[optB86b-vdW] BiSbSTe2, neutral S vacancy (next to 2 Bi and 4 Sb) in a sheet, 20-atom cell: electron affinity = 4.2 eV
[r2SCAN] Al5P2As3 in I-4m2, (100) surface, 4.0 Å film: electron affinity = 3.5 eV
[HSE06@PBE] stishovite (SiO2) in P42/mnm, (001) surface, 8.1 Å film: electron affinity = 3.9 eV; vs measured: SiO2 (amorphous): electron affinity 0.9 eV (300 K, approximate)
[HSE06@PBE] 1T-SnSSe, nanosheet, 5 monolayers (remark: doubtful): electron affinity = 4.8 eV
[HSE06@PBE] K4PtPd in R-3m, (11-20) surface, 5.4 Å film: electron affinity = 1.7 eV
[HSE06] NaAsF₆, (001)-oriented slab, about 8 Å thick, orientation given in the ordered crystal's axes, with bromine in place of the outermost fluorine: electron affinity = 4.0 eV
[PBE] monoclinic MgTiO₃(100) slab in C2/m, No. 12, slab thickness = 6.3 Å: electron affinity = 3.6 eV
[optB88-vdW] rhombohedral PbSnI₆ in R3, No. 146, nanosheet, 2 monolayers: electron affinity = 5.6 eV
[r2SCAN] ScYN2, (11-20) film, about 8 Å thick, with Bi for the outermost Sc: electron affinity = 1.5 eV
[revPBE] cubic NaH(110) slab in Fm-3m, No. 225, slab thickness = 5.1 Å: electron affinity = 1.5 eV
[HSE06@PBE] monoclinic YBi₂SbS₆ in Cm, No. 8, nanosheet, 2 monolayers (remark: doubtful): electron affinity = 4.6 eV
[PBEsol] orthorhombic ZnGeN₂(100) slab, slab thickness = 5.4 Å: electron affinity = 4.2 eV
[LDA] YSc2InN4 in I4/mmm, (100) surface, 7.0 Å film: electron affinity = 3.2 eV
[PBEsol] NaO3Cl in P21/m, (001) surface, 18.7 Å film: electron affinity = 1.7 eV
[optB86b-vdW] HfTiS4, sheet: electron affinity = 5.8 eV
[rVV10] 3R-MoTe₂ in R3m, No. 160, nanosheet, 4 monolayers (remark: doubtful): electron affinity = 4.2 eV; vs measured: MoTe2 (P63/mmc): electron affinity 4.14 eV (film, 5.6 nm, UPS valence edge combined with the Tauc gap)
[LAK] monoclinic SnGe₂O₆(001) slab in C2/c, No. 15, slab thickness = 5.3 Å: electron affinity = 5.4 eV
[HSE06@PBE] rhombohedral SnGeSeTe(11-20) slab in R3m, No. 160, slab thickness = 6.4 Å: electron affinity = 4.1 eV
[r2SCAN+rVV10] orthorhombic SnO in Pnma, No. 62, nanosheet, 4 monolayers: electron affinity = 3.2 eV; vs measured: SnO (P4/nmm): electron affinity 3.8 eV (printed film about 4 nm thick, UPS)
[r2SCAN] InAlN2 in Pna21, (010) surface, 16.6 Å film: electron affinity = 4.0 eV
[PW91] trigonal Cd₂HgS₂Te(11-20) slab in P3m1, No. 156, slab thickness = 8.6 Å: electron affinity = 4.3 eV
[PBE] tetragonal SnSiO₄(100) slab in I-4, No. 82, slab thickness = 5.3 Å: electron affinity = 5.2 eV
[PBEsol] 3C-SiC in F-43m, (110) surface, 9.3 Å film, hydrogen-capped: electron affinity = 3.2 eV
[PBEsol] rhombohedral NaGdSSe(11-20) slab in R3m, No. 160, slab thickness = 6.1 Å: electron affinity = 3.6 eV